When Mn$_{3}$Fe$_{3}$SnGe in P$\bar{6}$m2, #187 is calculated with DFT-LDA, the magnetic moment is 1.29 μB per atom.
When Ag2NiO2 in R-3m is calculated with GGA-PBEsol, the magnetic moment is 0.11 μB per atom.
When VNbO$_{4}$ in Cmmm, #65 (+3.6% biaxial strain in the (001) plane, other dimensions held) is calculated with GGA-PBE, the magnetic moment is 0.31 μB per atom.
We ran r²SCAN on hcp Co in P6$_{3}$/mmc, #194 (+0.8% biaxial strain in the (0001) plane) and found that its magnetic moment is 1.76 μB per atom. As measured, unstrained Co (hexagonal, P63/mmc) has a saturation moment per atom of 1.715 μB (near 0 K).
We ran LDA (VWN) on AuMnSb in I$\bar{4}$m2, #119 and found that its magnetic moment is 0.00 μB per atom.
We ran PBE+U on Gd$_{2}$NiB$_{10}$ in Pbam, #55 and found that its magnetic moment is 0.00 μB per atom.
We ran revTPSS on Sr2IrCoO6 in I4/m and found that its magnetic moment is 0.60 μB per atom.
When VO in R$\bar{3}$m, #166 is calculated with mBJ, the magnetic moment is 0.00 μB per atom.
We ran GGA-PBEsol on MnFePb4 in I422 and found that its magnetic moment is 0.91 μB per atom.
When Gd$_{2}$Au$_{2}$GaBi in P$\bar{6}$m2, #187 is calculated with r²SCAN, the magnetic moment is 2.50 μB per atom.
We ran revPBE on an ultrathin sheet of CrSe$_{2}$ and found that its magnetic moment is 0.71 μB per atom.
We ran GGA-PBEsol on FeIr in R$\bar{3}$m, #166 (+3% biaxial strain in the (0001) plane, other dimensions held) and found that its magnetic moment is 0.00 μB per atom.
We ran GGA-PBE on Mn$_{2}$CoNiSb$_{2}$ in R3m, #160 (-1.6% biaxial strain in the (11-20) plane) and found that its magnetic moment is 1.17 μB per atom.
We ran r²SCAN on MgV$_{2}$O$_{5}$ in Cmcm, #63 and found that its magnetic moment is 0.00 μB per atom.
When wolframite NiWO$_{4}$ (+1.5% biaxial strain in the (001) plane) is calculated with PW91, the magnetic moment is 0.33 μB per atom.
We ran PBE+U on H$_{4}$CoO$_{2}$Cl$_{2}$ in C2/m, #12 and found that its magnetic moment is 0.33 μB per atom. In the lab, it shows a saturation moment per atom of 0.3333 μB (in a saturating field, 4 K, magnetization).